Computed values

When ilmenite-type LiTaO₃(112̄0) (5.3 Å thick) is calculated with AM05, the electron affinity is 2.9 eV.
We ran r2SCAN+rVV10 on Sb substituting for Si in ZnSnSi2O7 [C2] (1 in 6) and found that its largest spin moment on one atom is 0.160 μB.
We ran DFT-PBEsol on In₃AsSb₂(010) [Imm2] (13.5 Å thick) and found that its ionization energy is 4.6 eV.
Experiment gives bulk HfO2 (phase not stated) a band gap of 5.5 eV. When tetragonal HfO₂(100) (8.9 Å thick) is calculated with HSE06@PBE, the theoretical band gap is 4.9 eV.
When a neutral In-on-Sc antisite (site 2 of 2) in YInSc4N6 [Cmmm] (24-atom cell, from the pure elements) is calculated with DFT (LDA), the defect formation energy is 4.6 eV.
When SnGeSb2Te5 [Cm] is calculated with PET-OMat-S (machine-learned potential), the energy of formation is -0.1 eV/atom.
Experiment gives bulk AlAs (zinc blende, F-43m) a smallest direct gap of 2.9 eV (photoresponse of surface barrier contact). When AlAs(110) (10.0 Å thick) is calculated with DFT-HSE06, the theoretical smallest direct gap is 1.907 eV.
Measurements on CdSe (P63mc) find a volume of 28.05 Å³/atom (diffraction). We ran DFT-PBE on zinc-blende CdSe and found that its volume is 30 Å³/atom.
We ran MACE-MPA-0 (machine-learned potential) on Ti₄HfRuC₂N₄ [C2] and found that its energy of formation is -1.2 eV/atom.
When a two-dimensional (2D) nanosheet of Zr₂TiSnS₅Se₃ is calculated with DFT-HSE06, the ionization energy is 6.4 eV.
We ran DFT-r2SCAN on neutral oxygen at an interstitial site in Cd₃ZnS₃Se [Ima2] (32-atom supercell, elemental reference states) (remark: doubtful: it includes the strain energy of another functional's geometry) and found that its defect formation energy is 0.1 eV.
We ran DFT-PBE on LuF₃(101̄0) [P3̄m1] (13.4 Å thick) (remark: doubtful: it includes the strain energy of another functional's geometry) and found that its surface energy is 0.2 J/m2.
We ran MACE-MPA-0 (machine-learned potential) on NbNiSi [P4₂/mmc] and found that its elastic constant C44 is 33.18 GPa, its Poisson's ratio (Hill average) is 0.383, its longitudinal speed of sound in a polycrystal is 5.479 km/s, its transverse speed of sound in a polycrystal is 2.386 km/s and its elastic Debye temperature is 322.9 K.
We ran DFT-PBEsol on Cr₂GaC MAX phase(101̄0) (4.9 Å thick) and found that its work function is 4.5 eV.
When a (11-20) film of PdAu (about 7 Å thick ({110} on the underlying cubic axes), with Ni for the outermost Pd) is calculated with DFT-PBE, the work function is 4.9 eV.
When Sb substituting for Sn in SnSiGe2 [R3m] (1 in 7) is calculated with DFT-PBEsol, the lattice constant a is 4.122 Å, the lattice constant c is 20.33 Å, the mean distance from the doped site to its 4 nearest neighbours is 2.638 Å and the change in volume per atom is 0.377 %.
When a neutral vacant gallium site (site 4 of 4) in Ga₄Al₂N₅P [P3m1] (36-atom supercell, elemental reference states) is calculated with MACE-MPA-0 (machine-learned potential), the defect formation energy is 5.3 eV.
We ran DFT-HSE06 on ordered Sn₀.₂₅Si₀.₇₅(112̄0) [R3m] (slab thickness 12.2 Å, H-passivated) and found that its theoretical band gap is 1.5 eV.
When K₄BePAs(112̄0) [R3m] (8.5 Å thick) is calculated with DFT-HSE06, the electron affinity is 2.2 eV.
We ran DFT-PBEsol on Pb3SeTe2 [I4/mmm] and found that its volume is 32 Å³/atom.
We ran PET-MAD-S 1.6+D3(BJ) (machine-learned potential) on ordered ZnS₀.₅Te₀.₅(112̄0) [R3m] (6.2 Å thick) and found that its surface energy is 0.5 J/m2.
We ran rev-vdW-DF2 on a neutral C-on-N antisite in Nb3CN2 [P-6m2] (24-atom cell, from the pure elements) (remark: doubtful: it includes the strain energy of another functional's geometry) and found that its defect formation energy is 2.4 eV.
We ran PW91 on CaIn₂P₂(112̄0) [P6₃/mmc] (4.0 Å thick) and found that its theoretical smallest direct gap is 0.655 eV.
When a neutral vacant cadmium site in ordered Mg₀.₅Cd₀.₅Te [P3m1] (36-atom supercell) is calculated with DFT (LDA), the mean outward shift of the defect site's first shell of neighbours is -0.276 Å and the largest shift of a host atom is 0.318 Å.